DFT results

DFT (LDA) run on RhCo in Pmmn, (100) surface, 6.5 Å film finished: net magnetic moment μ = 1.0 μB per atom
DFT-r2SCAN run on MoSeTe, neutral Te on the Se site (site 1 of 2) in a sheet, 36 atoms per supercell (remark: doubtful) finished: electron affinity = 4.9 eV
DFT-PBEsol run on Rh₃Pb₂Se₂ in R3̄m, rhombohedral finished: cell parameter a = 5.722 Å, unit-cell edge length c = 14.39 Å; vs lab value: a = 5.724 Å (X-ray diffraction)
DFT-r2SCAN run on wurtzite CdTe in P63mc, (11-20) surface, 11.6 Å film (remark: doubtful: it includes the strain energy of another functional's geometry) finished: surface energy per unit area = 0.2 J/m^2
rVV10 run on VSi₂, (001)-oriented film, roughly 10 Å in thickness, outermost V sites occupied by Nb finished: electron work function = 3.9 eV
PBE0@PBE run on beta-Ga2O3 in C2/m, (100) surface, 12.1 Å film finished: electron affinity = 4.4 eV; vs lab value: electron affinity = 4 eV (single crystal, (100) face, photoemission spectroscopy)
DFT (LDA) run on arsenopyrite (FeAsS) finished: atomic volume = 14 Å³ per atom; vs lab value: volume = 14.62 Å³/atom (diffraction)
DFT-PBEsol run on CaMgSi in P6̄m2, hexagonal finished: atomic volume = 23 Å³ per atom; vs lab value: CaMgSi (Pnma): volume = 22.68 Å³/atom (100 K, diffraction)
DFT-PBEsol run on HfZrTi₂N₄ in I4/mmm, tetragonal, (100)-oriented surface, slab thickness = 6.6 Å finished: surface energy per unit area = 1.5 J/m^2
DFT-PBEsol run on ScInAlGaO₆ in R3, rhombohedral finished: enthalpy of formation = -2.6 eV atom⁻¹
DFT-PBE run on HgZn₅S₃Se₃ in P3m1, trigonal, Sb on the S site (next to 3 Hg and 1 Zn), 1-in-9 replacement (remark: doubtful: the moment doesn't fit the electron count, so bands are partly filled on this k-mesh) finished: total magnetic moment per cell = 0.743 Bohr magnetons, largest local magnetic moment (spin contribution) = 0.129 Bohr magnetons
DFT-r2SCAN run on RbSrCO3F in P-6m2, (11-20) surface, 13.2 Å film finished: surface energy per unit area = 0.5 J/m^2
DFT-PBEsol run on A15 Cr₃Si finished: cell parameter a = 4.465 Å; vs lab value: a = 4.55 Å (Cr3Si type (A15))
MACE-MPA-0+D3(BJ) (machine-learned potential) run on Li2TaNbO6 in R3 finished: θ_D from elastic constants = 535.5 K
HSE06@PBE run on 2H-SiC in P63mc, (11-20) surface, 9.2 Å film, hydrogen-capped finished: calculated lowest direct band-gap energy E_dir = 3.819 eV; vs lab value: bulk SiC (3C, F-43m): smallest direct gap = 6.0 eV (298 K)
DFT-r2SCAN run on In4AsP3 in P-43m finished: bulk modulus B = 66 GPa
r²SCAN+D3(BJ)-ATM run on A15 Mo₃Os, neutral Os on the Mo site, osmium-rich, 32 atoms/cell finished: defect formation energy = 0.4 eV
DFT-PBE run on InGaAlAs₃ in Imm2, orthorhombic, neutral In on the Ga site, 30 atoms per supercell finished: average outward displacement of the defect's nearest neighbors = 0.130 Å, maximum atomic displacement in the host lattice = 0.136 Å
DFT-PBEsol run on NiCoB2 in P21/m, (001) surface, 5.3 Å film finished: electron work function = 4.7 eV
DFT-PBE run on InGa₂Al₃Sb₆ in P31m, trigonal, (101̄0)-oriented surface, slab thickness = 13.3 Å finished: ionisation energy = 4.8 eV
DFT-r2SCAN run on 3R-NbSe₂, two-dimensional structure, 2 ML finished: electron work function = 5.7 eV; vs lab value: NbSe2 (P63/mmc): work function = 5.9 eV
DFT-r2SCAN run on CdZn₄Se₅ in R3m, rhombohedral finished: calculated largest energy gap near the Fermi level = 1.277 eV, calculated energy gap between occupied and unoccupied states = 1.277 eV; vs lab value: Cd0.2Zn0.8Se (alloy, zincblende, F-43m): band gap = 2.37 eV (film, 300 K, spectroscopic ellipsometry)
DFT-PBEsol run on RhCo4 in Immm finished: cell parameter a = 2.536 Å, unit-cell edge length b = 3.487 Å, unit-cell edge length c = 12.62 Å, ρ = 10.08 g/cm^3, mean distance to the closest neighbouring atom = 2.418 Å, mean interatomic distance between cobalt and its 12 nearest neighbouring atoms = 2.499 Å
DFT-PBE run on MnCo₃ in Pmmm, orthorhombic, (110)-oriented surface, slab thickness = 4.0 Å (remark: doubtful: the cells may differ in a second way, such as a distortion that only some of them made, so their differences needn't come from the stated change) finished: surface energy per unit area = 2.0 J/m^2
DFT (LDA) run on trigonal Te, neutral Te vacancy, in-plane strain: +1.6% biaxial, plane: (0001), cell size: 27 atoms, μ_i = μ_i(pure element) (remark: doubtful: it includes the strain energy of another functional's geometry) finished: defect formation energy = 1.5 eV; vs lab value: Te (P3121): vacancy formation energy = 0.8 eV (single crystal, approximate, from quenched-in acceptor concentration attributed to vacancies, quenching)
PW91 run on MgHf₂O₅ in Cmcm, orthorhombic, (001)-oriented surface, slab thickness = 10.5 Å finished: electron affinity = 2.0 eV
PW91 run on CdAlGaS₄ in P2, monoclinic, Bi on the Cd site (site 2 of 2), 1-in-4 replacement (remark: doubtful) finished: total magnetic moment per cell = 0.175 Bohr magnetons, largest local magnetic moment (spin contribution) = 0.043 Bohr magnetons
DFT-PBEsol run on NiAl₃ in C2/m, monoclinic, (010)-oriented surface, slab thickness = 8.3 Å finished: electron work function = 4.3 eV
AM05 run on Ti₂CN in R3̄m, rhombohedral finished: average DOS within approximately ±0.4 eV of the Fermi level = 0.328 states/eV per atom
HSE03 run on gamma-CuI in F4̄3m, cubic, (110)-oriented surface, slab thickness = 6.3 Å finished: electron affinity = 3.8 eV; vs lab value: CuI (F-43m): electron affinity = 2.1 eV
PBE+D3 run on Ge₂SiN₄ in I4̄2d, tetragonal finished: calculated largest energy gap near the Fermi level = 2.390 eV, calculated energy gap between occupied and unoccupied states = 2.390 eV
DFT-HSE06 run on bulk Janus 3R-MoSSe, two-dimensional structure, 2 ML (remark: doubtful) finished: ionisation energy = 6.2 eV